TlIn3N4 [P3m1] was studied in PBEsol, where its lattice constant a equals 3.569 Å and its lattice constant c equals 11.57 Å.
A slab model of the (10-10) surface of CdO (cadmium(II) oxide) (≈12 Å thick, Cd → Mg substitution at the outermost Cd sites) was studied in HSE06@PBE, where its calculated smallest direct gap equals 1.575 eV.
The (100) surface of Al3P2As [Imm2] (5.9 Å film) was studied in PBEsol, where its calculated smallest direct gap equals 0.504 eV.
Within PBE+D3(BJ), a sheet of InGaS2 [P63mc] (3 layers) is found to have a mean distance to the nearest neighbour of 2.446 Å, a height between the outermost atoms of 20.84 Å and a mean spacing of the layers of 7.949 Å.
A neutral O interstitial in Sb2Se3 [Pnma] (40-atom cell, Sb-rich) was studied in LDA (remark: doubtful: it includes the strain energy of another functional's geometry), where its defect formation energy equals -0.07 eV.
Within PBE, Hg substituting for Ga (site 2 of 4) in Ga4B2P5Sb [P3m1] (1 in 16) is found to have a density of states within about 0.4 eV of the Fermi level of 0.100 states/eV per atom.
Within MACE-MPA-0 (machine-learned potential), the (11-20) WTi3C4 surface [R-3m] (t_film = 7.7 Å) is found to have a surface energy of 3.13 J/m2.
Within r2SCAN+SOC, the (11-20) surface of Ta2AsP [P-6m2] (10.0 Å film) is found to have a density of states within about 0.2 eV of the Fermi level of 0.460 states/eV per atom.
Within PBEsol, Sb substituting for Ge (site 1 of 2) in ScGe2NbO8 [I-4] (1 in 4) (remark: doubtful) is found to have a substitution energy of 2.20 eV.
Within HSE06, a sheet of 1T-HfS2 [P-3m1] (2 layers) is found to have an ionization energy of 6.89 eV.
Within r2SCAN, In3Al2P2As3 [Cm] is found to have a shortest distance between two atoms of 2.363 Å.
Within PBE, HfTiN2 [P-6m2] is found to have a bulk modulus of 261 GPa.
Within PBEsol, neutral V_Lu (next to 3 Ni) in Lu4NiCd [F-43m] (supercell size: 24 atoms, reference: pure elements) (remark: doubtful) is found to have a defect formation energy of 2.51 eV.
Within PBE, A15 Nb3Au is found to have a density of states within about 0.4 eV of the Fermi level of 1.157 states/eV per atom.
Neutral Ga_In in InGaPAs [R3m] (28-atom supercell) was studied in PBE0@PBE, where its calculated widest gap near the Fermi level equals 1.366 eV and its calculated gap between filled and empty levels equals 1.366 eV.
As_Ge (next to 1 Ge and 3 Si) in SiGe [Cm] (sublattice concentration 1/18) was studied in r2SCAN, where its lattice constant a equals 13.01 Å, its lattice constant b equals 3.918 Å, its lattice constant c equals 5.557 Å, its mean distance from the doped site to its 4 nearest neighbours equals 2.454 Å and its change in volume per atom equals -0.166 %.
Within HSE06, SnSSe [P3m1] is found to have a calculated widest gap near the Fermi level of 1.041 eV and a calculated gap between filled and empty levels of 1.041 eV. In experiments on SnSSe (alloy, P-3m1), the band gap is 1.59 eV (nanostructure, diffuse reflectance).
the (1 1 0) CdHgTe2 surface [Pmc2_1] (t_film = 11.9 Å) was studied in PBEsol, where its ionization energy equals 5.07 eV.
Within PBE+D3(BJ), a (110) film of LiZnP (about 14 Å thick) is found to have an ionization energy of 4.21 eV.
Within PBE, the (1 0 0) YCuAs2 surface [P4/nmm] (t_film = 7.7 Å) is found to have a work function of 3.87 eV.
CsKAgGaF6 [F-43m] was studied in PBE, where its energy of formation equals -2.42 eV/atom.
The (110) surface of LaOBiTe2 [P4/nmm] (4.2 Å film) was studied in r2SCAN, where its mean distance to the nearest neighbour equals 2.605 Å, its distance between the film's outermost nuclei equals 5.346 Å and its shortest distance between two atoms equals 2.244 Å.
Within LAK, the (11-20) CdPbSeTe surface [P3m1] (t_film = 11.6 Å) is found to have an ionization energy of 4.97 eV.
C11b tungsten disilicide was studied in PBE, where its density of states within about 0.2 eV of the Fermi level equals 0.089 states/eV per atom.